Computed values

Crystal, Space group, System, Functional, Remark, Result, experimental value
Ru, P63/mmc, "cleavage through a sheet of Fe on Ru sites in the (0001) plane, 3.95 Fe per nm² or 1 per 4 primitive cells of the plane, neutral cell, cut between atomic planes 2.13 Å apart, with Fe on the relaxed surface after cleaving", r2SCAN meta-GGA, -, work function (of the face with Fe) 4.87 eV, -
Sc, P6_3/mmc, "(01-12) surface, 15.4 Å thick slab, relaxed (1×1) surface, cleaved between atomic layers 1.29 Å apart", r2SCAN meta-GGA, "a lower, probably false magnetic state was set aside", work function 3.00 eV, "Sc (phase not stated): work function = 3.5 eV (polycrystal, preferred literature value)"
Co, P6_3/mmc, "(3-1-20) surface, miscut from (10-10), no reconstruction, short first interlayer spacing on the terrace, lowest-energy step-edge termination (PBEsol), minimum coordination number 7 at Co", DFT (PBEsol), not checked against measurements, work function 4.58 eV, Co (phase not stated): work function = 5 eV (clean surface in vacuum)
TaN, P-6m2, "(01-12) surface, WC-type structure, 16.3 Å slab, relaxed in the 1×1 cell, cut between atomic planes 0.42 Å apart, with N outermost on one side and Ta on the other", r2SCAN meta-GGA, r2SCAN probably overstates the clean faces' magnetism, work function (on the side cut with N outermost) 5.43 eV; work function (on the side cut with Ta outermost) 4.20 eV, -
TiN, Fm-3m, "(7 11 9) surface, unreconstructed, vicinal to N-ended (111), lowest-energy edge termination in PBEsol at midway chemical potentials, whose least coordinated atom is N with 3 neighbours, with 1 fewer N atom per period than the crystal and its terraces would have", r²SCAN+rVV10 on rescaled PBEsol geometries, not checked against measurements, work function 5.73 eV, -
Cu, Fm-3m, "brittle cleavage along a (100) sheet of Li solutes occupying Cu lattice sites, Li coverage 3.92 atoms nm⁻² or 1 per 4 primitive 1×1 cells, no net cell charge, cleavage through a 1.79 Å interlayer gap, Li on the relaxed free surface after separation", r2SCAN meta-GGA, -, work function (of the face with Li) 3.87 eV, -
Ir, Fm-3m, "brittle cleavage along a (111) sheet of Pd solutes occupying Ir lattice sites, Pd coverage 3.91 atoms nm⁻² or 1 per 4 primitive 1×1 cells, no net cell charge, cleavage through a 2.22 Å interlayer gap, Pd on the relaxed free surface after separation", r2SCAN meta-GGA, -, work function (of the face with Pd) 5.44 eV, -
CoSi2, Fm-3m, "cleavage through a sheet of O on Si sites in the (111) plane, fluorite-type structure, 2.05 O per nm² or 1 per 4 primitive cells of the plane, neutral cell, cut between atomic planes 1.53 Å apart, with Si outermost on both sides, with O on the relaxed surface after cleaving", r2SCAN meta-GGA, r2SCAN probably overstates the clean faces' magnetism, work function (of the face with O) 4.95 eV, -
pseudomorphic copper film two atomic layers thick on (110)-oriented tungsten, -, -, RPBE, the added element's arrangement is assumed, work function 4.03 eV, -
Cu/Al(111) surface alloy with 0.25 ML Cu in the top layer, -, -, RPBE, the added element's arrangement is assumed, work function 3.94 eV, -
aluminum nitride (AlN), F-43m, "(111) surface, 20.2 Å thick slab with Al- and N-terminated faces, cleaved between planes 1.89 Å apart, relaxed in a (1×1) surface cell", r2SCAN meta-GGA, may depend on the slab's thickness, work function (on the side cut with Al outermost) 4.58 eV; work function (on the side cut with N outermost) 5.75 eV, -
Pt, Fm-3m, "(243) surface, off-cut from (111), not reconstructed", r²SCAN+rVV10 on rescaled PBEsol geometries, not checked against measurements, work function 5.59 eV, "Pt (fcc, Fm-3m): work function = 5.65 eV (298 K)"
lead sulfide (PbS), Fm-3m, "(111) surface, 17.3 Å thick slab with Pb- and S-terminated faces, cleaved between planes 1.73 Å apart, relaxed in a (1×1) surface cell", r2SCAN meta-GGA, may depend on the slab's thickness, work function (on the side cut with Pb outermost) 2.97 eV; work function (on the side cut with S outermost) 6.47 eV, -
Rh, Fm-3m, "(13 11 -1) surface, unreconstructed, vicinal to (110)", r²SCAN+rVV10 on rescaled PBEsol geometries, "not checked against measurements; run without spin, though a magnetic state lies lower", work function 4.62 eV, -
hafnium carbide (HfC), Fm-3m, "(110) surface, slab: 16.4 Å, cut: stepped, 2D cell: 4.64 Å × 6.56 Å", r2SCAN meta-GGA, -, work function 3.90 eV, HfC (Fm-3m): work function = 4.63 eV
BP, F-43m, "(100) surface, 18.1 Å slab exposing P on one surface and B on the other, cut between planes 1.13 Å apart, 3.21 × 6.41 Å reconstructed surface mesh", r2SCAN meta-GGA, may depend on the slab's thickness, work function (on the side cut with P outermost) 5.81 eV; work function (on the side cut with B outermost) 4.22 eV, -
Ni, Fm-3m, "(111) surface, non-reconstructed", RPBE on rescaled PBEsol geometries, not checked against measurements, work function 4.83 eV, "work function = 5.22 eV (fcc, single crystal, (111) face, thermionic emission)"